HSE06@PBE predicts that CsKSnCl₆ (No. 129) has a calculated band gap of 3.85 eV. PBE gives Föppl-structure LiO (uniaxial strain ε = +1.6% along [112̄0]) a mean atomic volume of 8.4 Å³ per atom. In the lab, unstrained LiO (P63/mmc) shows a volume of 8.37 Å³/atom (diffraction). PET-OMat-S+D3(BJ) (machine-learned potential) predicts that beta-MgCl₂ (No. 164) ((0001) biaxial strain, ε = +0.5%) has a lowest optical phonon frequency at Γ (imaginary shown as negative) of 159.2 cm^-1. PBEsol predicts that MnGa2SnO6 (P-6m2) has a mean atomic volume of 11.4 Å³ per atom. PET-MAD-S 1.6 (machine-learned potential) predicts that Sr2Cu2SiGe (Pmm2) (+2% biaxial strain in the (001) plane, other dimensions held) has a strain energy per atom of 7.195 meV atom⁻¹ and a mean in-plane normal stress in the tension-positive convention of 2.414 GPa. LDA gives IrCu (No. 123) an E_f of 0.28 eV atom⁻¹. r2SCANh gives TiO₂ (No. 29) (lattice parameters set to ZrO₂ values) a calculated direct band gap of 3.454 eV. In experiments on unstrained TiO2 (anatase, I41/amd), the smallest direct gap is 3.98 eV (experiment quoted from earlier work). PET-OMAD-S (machine-learned potential) predicts that NbTi₃C₂Si₂ (No. 25) (remark: without LO-TO splitting) has an ω_max(Γ) of 721 cm^-1. PBE gives MgZnO₂ (No. 115) ((001) biaxial strain, ε = -2%) a cell length a of 3.218 angstrom, a unit-cell parameter c of 4.683 angstrom, a calculated density of 4.165 g/cm^3, an average nearest-neighbour interatomic distance of 1.983 angstrom, a minimum first-shell coordination distance d_min of O of 1.976 angstrom and a maximum first-shell bond length around oxygen of 2.004 angstrom. PBE gives NbTi3O8 (C2/m) (+0.75% biaxial strain in the (001) plane) a maximum first-shell bond length around niobium of 2.022 angstrom and a strain along the (001) plane normal of -0.910 %. PBE gives PtFe (No. 123) a DOS within ~0.2 eV of EF of 1.032 states/eV per atom, a degree of spin polarisation around EF of -2.50 % and a largest atomic spin magnetic moment of 2.709 μB. Experimentally, PtFe (chemically ordered) has an ordered moment of 2.8 μB (for Fe, neutron diffraction). SevenNet-0 (machine-learned potential) gives Mg2HfSiO6 (R3) a mean atomic volume of 10.3 Å³ per atom. PET-OMat-S (machine-learned potential) predicts that CdCoSe₂ (No. 160) has a single-crystal elastic constant C44 of 15.45 GPa, a Poisson's ratio (Hill) of 0.347, a polycrystalline longitudinal elastic wave velocity vl of 3.668 km s⁻¹, a transverse wave speed cT in a polycrystalline solid of 1.773 km s⁻¹ and an elastic Debye temperature θD of 202.1 K. LDA predicts that MgHgS2 (R3m) (-1.6% uniaxial strain along [11-20]) (remark: without LO-TO splitting) has an ω_max(Γ) of 346 cm^-1. PBEsol gives ZrN (P63/mmc) (+3% biaxial strain in the (0001) plane, other dimensions held) (remark: doubtful) an average Fermi velocity of 4.499 10⁵ m/s. PBEsol gives TaVSe₅ (No. 107) (pressurized to 4 GPa) a change in cell volume of -9.484 %. PBEsol gives MgO (No. 136) (uniaxial strain ε = +1% along [001]) a cell length a of 5.481 angstrom, a unit-cell parameter c of 3.308 angstrom, a calculated density of 2.695 g/cm^3, an average nearest-neighbour interatomic distance of 1.958 angstrom, a minimum first-shell coordination distance d_min of Mg of 1.958 angstrom and a maximum first-shell bond length around magnesium of 2.000 angstrom. Experiment gives unstrained MgO (Fm-3m) a density of 3.58 g/cm³ (Irtran 5). PET-OMat-S (machine-learned potential) predicts that Au4CoAgSn6 (P3m1) has a lowest optical phonon frequency at Γ (imaginary shown as negative) of 28.25 cm^-1. PBEsol gives Ba₂NiB₆O₁₂ (No. 148) a largest atomic spin magnetic moment of 1.601 μB. PBEsol predicts that Fe₂CoPtNi₄ (No. 25) (uniaxial strain ε = +3% along [010]) has a mean atomic volume of 11.4 Å³ per atom. rev-vdW-DF2 gives FeO4 (C2/c) (on the lattice of RuO4) (remark: doubtful) a directionally averaged hole effective mass (harmonic mean) of 3.517 m₀. WC predicts that hcp Cu ((112̄0) biaxial strain, ε = -2.4%) (remark: doubtful) has a strain energy per atom of 10.46 meV atom⁻¹. PBEsol predicts that ReB2 (P63/mmc) (at 8 GPa) has a mean atomic volume of 8.6 Å³ per atom. PBE predicts that Ga₄PAsSb₂ (No. 6) has an E_f of -0.24 eV atom⁻¹. PBE gives La2ZnNbO6 (P4/mmm) a DOS within ~0.2 eV of EF of 0.388 states/eV per atom. PET-OMAD-S (machine-learned potential) gives CdZnTe₂ (No. 156) a mean atomic volume of 31.1 Å³ per atom. PET-OMAD-S (machine-learned potential) gives Ti₂VTa₂C₅ (No. 166) (+3% (0001) biaxial strain, out-of-plane dimension fixed) a strain energy per atom of 34.33 meV atom⁻¹ and a mean in-plane normal stress in the tension-positive convention of 17.22 GPa. PBE+D3(BJ) gives BAlN₂ (No. 115) ((001) biaxial strain, ε = -0.5%) (remark: doubtful) a directionally averaged hole effective mass (harmonic mean) of 0.721 m₀. r2SCAN+D3(BJ)-ATM gives MgSnO₂ (No. 105) a mean atomic volume of 17.0 Å³ per atom. PBEsol gives TaNbN₂ (No. 7) a calculated band gap of 0.48 eV. PBE gives PtPdGa₂ (No. 123) (remark: without LO-TO splitting) an ω_max(Γ) of 175 cm^-1. r2SCAN gives Sc₂LuAlO₆ (No. 146) an E_f of -3.69 eV atom⁻¹.